DFT results

Calculations on AuAg (I41/amd) with PBEsol yield a computed band gap of 0.00 eV.
With HSE06, we obtain for Mg2SiO4 (P-3m1) (+3% biaxial strain in the (0001) plane) a computed band gap of 6.33 eV. Experimentally, unstrained Mg2SiO4 (forsterite, Pnma) has a band gap of 8.7 eV (300 K, normal-incidence specular reflectance).
With HSE06, we obtain for tritin tetraoxide (Sn3O4) (P2_1/c) ((100) plane strained biaxially by +2.4%) a computed band gap of 2.65 eV. As measured, Sn3O4 (P21/c) has a band gap of 2.46 eV (powder, nanostructure, UV-vis diffuse reflectance).
Calculations on cubic caesium silver bismuth chloride ((001) plane strained biaxially by -0.8%) with HSE06 yield a computed band gap of 2.76 eV. When unstrained Cs2AgBiCl6 (double perovskite, Fm-3m) is measured, the band gap is 2.77 eV.
Calculations on LaFeGa5 (P4/mmm) (with the lattice vectors of ScFeGa5) with HSE06 yield a computed band gap of 0.00 eV.
With r²SCAN50, we obtain for Ba2Ag5LaSe5S (Cm) ((010) plane strained biaxially by +0.5%) a computed band gap of 4.40 eV.
Calculations on ordered Ga0.75Al0.25As0.5Sb0.5 (Pmm2) with GW (G0W0@HSE06) yield a computed band gap of 1.03 eV.
Calculations on BaRuPb2O6 (R-3) with AM05+SOC yield a computed band gap of 0.00 eV.
With B3LYP, we obtain for KCdCl2Br (P4/mmm) a computed band gap of 2.83 eV.
Calculations on CdZn5Se6 (P3m1) with HSE06 yield a computed band gap of 1.99 eV. As measured, CdZn5Se6 (alloy, F-43m) has a band gap of 2.43 eV (295 K, free-exciton photoluminescence).
Calculations on ordered In0.25Ga0.75N (R3m) with CAM-B3LYP yield a computed band gap of 4.76 eV. In the lab, In0.25Ga0.75N (alloy, P63mc) shows a band gap of 2.55 eV (film, 105 nm, 295 K, optical transmission).
Calculations on Y4S4TeSe (C2/m) with r²SCANh+SOC yield a computed band gap of 2.65 eV.
With r2SCAN, we obtain for LaTiAs2 (R-3m) a computed band gap of 0.00 eV.
With HSE06, we obtain for ordered CuIn0.5Ga0.5SeS (Fmm2) (uniaxial strain ∥ [010]: -0.75%) a computed band gap of 1.13 eV. As measured, CuIn0.5Ga0.5SeS (alloy, I-42d) has a band gap of 1.56 eV (nanostructure, 295 K, optical absorption).
With HISS+SOC, we obtain for MoCu2 (I4/mmm) (with the lattice vectors of NbCu2) a computed band gap of 0.00 eV.
Calculations on K2Te5 (C2/m) with r²SCAN+SOC yield a computed band gap of 0.34 eV.
With HSE06, we obtain for rock salt magnesium selenide (Fm-3m) a computed band gap of 2.65 eV. Experiment gives MgSe (zinc blende, F-43m) a band gap of 4.05 eV (300 K).
Calculations on InAl5As3Sb3 (P3m1) ((11-20) plane strained biaxially by -0.5%) with sX-LDA yield a computed band gap of 0.66 eV.
With HSE06, we obtain for Ba5SrSSe3Te2 (Cm) a computed band gap of 2.49 eV.
Calculations on K4H2ClBr (P2/m) (4 GPa) with evGW0@r²SCAN yield a computed band gap of 7.35 eV.
Calculations on ordered PbHg2Se1.5S1.5 (P1) ((001) plane strained biaxially by +1%) with PBEsol yield a computed band gap of 1.14 eV.
Calculations on CdGaSbSe (R3m) (with the lattice vectors of CdGaAsSe) with HSE06 yield a computed band gap of 1.21 eV.
With DD-r²SCANH, we obtain for ordered Mg0.625Cd0.125Zn0.25O (P4/mmm) a computed band gap of 3.55 eV.
With HSE06, we obtain for Cs2MgH4 (I4/mmm) ((100) plane strained biaxially by -2.4%) a computed band gap of 4.03 eV.
Calculations on 4H-SiC (P63mc) (at 5 GPa) with r²SCAN0 yield a computed band gap of 4.14 eV. Measurements on SiC (4H, P63mc) find a band gap of 3.28 eV (p-type).
With SCAN, we obtain for PbB2SeS3 (C2) a computed band gap of 2.30 eV.
With HISS, we obtain for VPd2Pt (P4/mmm) ((100) plane strained biaxially by -0.8%) a computed band gap of 0.00 eV.
With HSE06, we obtain for Mg2GaSi (Amm2) a computed band gap of 0.00 eV.
With HISS+SOC, we obtain for Ga4N2PSb (Cm) a computed band gap of 0.00 eV.
Calculations on Na3Sr3AsSb2 (P-62m) with RS-DDH yield a computed band gap of 1.68 eV.
Calculations on BaCa2LaIr (P4/mmm) with HSE06 yield a computed band gap of 0.00 eV.
Calculations on MoAu6Al (P4/mmm) with rev-vdW-DF2 (remark: not the ground state) yield a computed band gap of 0.00 eV.